Simulation summary

Q: What does DFT (PBEsol) give for ScSb (space group P4/mmm)?
A: The volume is 22.5 Å³/atom.
In experiments on ScSb (Fm-3m), the volume is 25.14 Å³/atom (diffraction).

Q: What does HSE06 hybrid DFT give for AlIn3NAs3 (space group P3m1) (-1.2% biaxial strain in the (0001) plane)?
A: The volume is 23.2 Å³/atom.

Task: estimate the PET-OMAD-S (machine-learned potential) result for Be2Cu2Ca3P4 (space group P-3m1).
Answer: volume 17.0 Å³/atom

Q: What does SOGGA give for Ta4Pd3Pt (space group Fmm2)?
A: The volume is 15.7 Å³/atom.

Q: What does r2SCAN meta-GGA give for GeBi2S2Te2 (space group Imm2) (at 2 GPa)?
A: The volume is 28.9 Å³/atom.

Q: What does DFT (PBEsol) give for CuSc6TeSe (space group P-62m)?
A: The volume is 20.2 Å³/atom.

Q: What does DFT (PBEsol) give for Ga4PBi3 (space group R3m)?
A: The volume is 28.6 Å³/atom.

Task: estimate the MACE-MPA-0 (machine-learned potential) result for copper zinc silicon sulfide (space group Pmn21) (+3% uniaxial strain along [010]).
Answer: volume 18.7 Å³/atom
In experiments on unstrained Cu2ZnSiS4 (Pmn21), the volume is 18.26 Å³/atom (296 K, diffraction).

Q: What does rev-vdW-DF2 give for cinnabar (mercury sulfide)?
A: The volume is 24.1 Å³/atom.
As measured, it has a volume of 23.55 Å³/atom (diffraction).

Task: estimate the HSE06 hybrid DFT result for Cu2GdO4 (space group I41/a).
Answer: volume 11.2 Å³/atom

Q: What does PET-MAD-S 1.6 (machine-learned potential) give for magnesium molybdate (space group I41/a)?
A: The volume is 10.9 Å³/atom.
In the lab, MgMoO4 (C2/m) shows a volume of 13.23 Å³/atom (293 K, diffraction).

Task: estimate the r2SCAN meta-GGA result for PtSrSi3 (space group I4mm).
Answer: volume 18.5 Å³/atom

Q: What does DFT (PBEsol) give for Sn8InTlZn6Ba4 (space group I-42m)?
A: The volume is 26.2 Å³/atom.

Q: What does TM give for Cu5Hg (space group P-62m)?
A: The volume is 12.8 Å³/atom.

Task: estimate the r2SCAN meta-GGA result for InCs2SbI6 (space group Fm-3m).
Answer: volume 47.9 Å³/atom

Task: estimate the DFT (PBEsol) result for CaBaGeS4 (space group P21/m).
Answer: volume 24.6 Å³/atom